crystal  symmetry  system  theory  remark  highest Γ-point phonon frequency [cm-1]  experiment
rhombohedral CdGa₄Sb₄Se  No. 160  -  PET-MAD-S 1.6 (machine-learned potential)  without LO-TO splitting  235  -
monoclinic BaSiSe₃  No. 12  -  PBEsol  without LO-TO splitting  460  -
Ba3ScPt4  P4/mmm  -  SevenNet-0 (machine-learned potential)  without LO-TO splitting  181  -
cubic Cs₂ThBr₆  No. 225  -  MACE-MPA-0 (machine-learned potential)  without LO-TO splitting  185  -
LiLuPdGe  F-43m  -  MACE-MPA-0 (machine-learned potential)  without LO-TO splitting  390  -
wurtzite HgTe  -  -  PBEsol  without LO-TO splitting  136  HgTe (zinc blende, F-43m): highest zone-centre phonon = 116 cm⁻¹ (film, 1.5 K, resonant Raman scattering)
InGaAlP3  P3m1  on the lattice of InGaAlAs3  r2SCAN  without LO-TO splitting  387  -
Al4NP2Sb  Pmm2  -  PET-MAD-S 1.6 (machine-learned potential)  without LO-TO splitting  522  -
hexagonal Zr₆SiP₂  No. 189  -  HSE06  without LO-TO splitting  445  -
tetragonal ordered Mg₀.₂Hg₀.₈Se₀.₄Te₀.₆  No. 119  -  PBEsol  without LO-TO splitting  270  -
orthorhombic ScIn₂YN₄  No. 25  -  MACE-MPA-0 (machine-learned potential)  without LO-TO splitting  567  -
orthorhombic MnRhPtNi  No. 47  -  SevenNet-0 (machine-learned potential)  without LO-TO splitting  212  -
tetragonal IrCo₄  No. 87  -  PET-OMat-S (machine-learned potential)  without LO-TO splitting  227  -
trigonal LaOsSbO₆  No. 149  -  PBEsol  without LO-TO splitting  685  -
tetragonal V₂RhNi  No. 123  -  PBEsol  without LO-TO splitting  273  -
tetragonal ZrGeO₄  No. 141  -  PBEsol  without LO-TO splitting  882  ZrGeO4 (I41/a): highest zone-centre phonon = 802 cm⁻¹ (powder, Raman spectroscopy)